Compound	Space group	Case	Theory	Remark	Result	experimental value
Zr₄Mg₅(110) surface	I4/mmm, tetragonal	13.9 Å thick film	DFT (LDA)	-	theoretical band gap 0.0 eV	-
Cd₄NaAs₃	R-3m, rhombohedral	Al atom occupying a Cd lattice site (3-fold site), 1/16 substitution	r2SCAN+SOC	-	density of states within about 0.4 eV of the Fermi level 0.135 states/eV per atom	-
TiTe₄	P4/mcc, tetragonal	-	WC	-	density of states within about 0.4 eV of the Fermi level 0.324 states/eV per atom	-
rubidium chloride	R3m, rhombohedral	Se atom occupying a Cl lattice site (site 2 of 2), 1/14 substitution	DFT (LDA)	doubtful: it includes the strain energy of another functional's geometry	substitution energy 3.8 eV	-
PdSe₆I₂	P-1, triclinic	2D form, 2 ML	HSE03	-	theoretical smallest direct gap 1.712 eV	-
Al₂Ti	I4/mmm, tetragonal	neutral Ti antisite on the Al site, Ti-rich limit, 27-atom supercell	mBEEF	doubtful: it includes the strain energy of another functional's geometry	defect formation energy -0.9 eV	-
VWZr₂C₄(11-20) surface	R3m, rhombohedral	4.7 Å thick film	N12	doubtful: it includes the strain energy of another functional's geometry	surface energy 3.1 J/m²	-
WSi₄C₅	R3m, rhombohedral	Sn atom occupying a Si lattice site (site 4 of 4), 1/16 substitution	optPBE-vdW	doubtful: it includes the strain energy of another functional's geometry	substitution energy 2.9 eV	-
LiNaTe	P4/nmm, tetragonal	-	hybrid DFT (HSE06)	-	volume 25 Å³ per atom	LiNaTe (Pnma): volume 25.07 Å³/atom (diffraction)
Cu₄Pt₃	R3, rhombohedral	-	MACE-MPA-0 (machine-learned potential)	-	bulk modulus 172 GPa	-
V7Rh	I4/mmm	(100) surface, 10.4 Å film	rMS-RPBEl	-	work function 4.5 eV	-
Mg3RhPt2	P-3m1	(10-10) surface, 7.6 Å film	optB88-vdW	-	work function 4.2 eV	-
Sb2SSeTe	C2/m	-	MACE-MPA-0+D3(BJ) (machine-learned potential)	-	energy of formation -0.3 eV per atom	-
ZnCd₂Mg₂S₅(010) surface	Cm, monoclinic	4.0 Å thick film	hybrid DFT (HSE06)	-	ionization potential 7.0 eV	-
Sr3BiO6	R-3	neutral Sr vacancy, 40-atom cell, from the pure elements	PET-OMAD-S (machine-learned potential)	-	defect formation energy 9.6 eV	-
Al₂V₃HfC₂	P3m1, trigonal	neutral vacancy on the C sublattice (next to 3 Hf and 3 V), vs. pure elements, 32 atoms/cell	r2SCAN+SOC	doubtful: it includes the strain energy of another functional's geometry	defect formation energy 2.8 eV	-